Simulation summary

In the lab, NiAs (P63/mmc) at ambient pressure shows a volume of 14.07 Å³/atom (diffraction).
Task: estimate the DFT (PBEsol) result for nickeline (NiAs) (space group P6_3/mmc, no. 194) (at 10 GPa).
Answer: volume 13.1 Å³ per atom

Task: estimate the DFT (PBE) result for orthorhombic MnFeNi2 (space group Pmmm, no. 47) (-3.6% uniaxial strain along [001]).
Answer: density of states within about 0.2 eV of the Fermi level 1.013 states/eV per atom, spin polarisation near the Fermi level -17.85 %, largest spin moment on one atom 3.151 μB, energy relative to the unstrained cell 4.601 meV/atom and uniaxial stress, positive in tension -2.849 GPa

In experiments on unstrained MgBr2 (P-3m1), the band gap is 8.2 eV.
Q: What does HSE06@PBE give for CdI2-type MgBr2 (space group P-3m1) (-1% biaxial strain in the (0001) plane)?
A: The computed band gap is 5.70 eV.

Task: estimate the HSE06@PBE result for trigonal Cd2SSe (space group P3m1, no. 156) (-4.5% biaxial strain in the (0001) plane).
Answer: computed smallest direct gap 1.405 eV

Experimentally, Ti6BSi2 (P-62m) has a volume of 14.86 Å³/atom (diffraction).
Task: estimate the DFT (PBEsol) result for hexagonal Ti6BSi2 (space group P-62m, no. 189).
Answer: volume 14.3 Å³ per atom

Q: What does DFT (PBE) give for a sheet of HfZrAs2Br2?
A: The energy of formation is -0.87 eV per atom.

Q: What does HSEsol give for a 2D form of HfSnS4 (on the lattice of TiSnS4)?
A: The ionization potential is 6.79 eV.

Task: estimate the DFT (PBEsol) result for hexagonal Mg2Ti3O8 (space group P6_3mc, no. 186) (+0.75% uniaxial strain along [0001]).
Answer: volume 10.9 Å³ per atom

Task: estimate the SCAN result for hexagonal Fe6GaSn (space group P-6m2, no. 187) (spins alternating (0001) planes).
Answer: net moment 0.10 μB per atom

Task: estimate the SCAN result for cubic ZrSiO4 (space group F-43m, no. 216).
Answer: computed smallest direct gap 5.381 eV

Q: What does DFT (r2SCAN) give for tetragonal AuBiO2 (space group P4mm, no. 99) (remark: doubtful: the average over energy may be far from the value at the Fermi level itself, and can even change the other way)?
A: The density of states within about 0.2 eV of the Fermi level is 0.140 states/eV per atom.

Q: What does MACE-MPA-0+D3(BJ) (machine-learned potential) give for alpha-quartz BeF2 (space group P3_121, no. 152) (+1.5% biaxial strain in the (0001) plane) (remark: without LO-TO splitting)?
A: The top optical phonon is 816 cm⁻¹.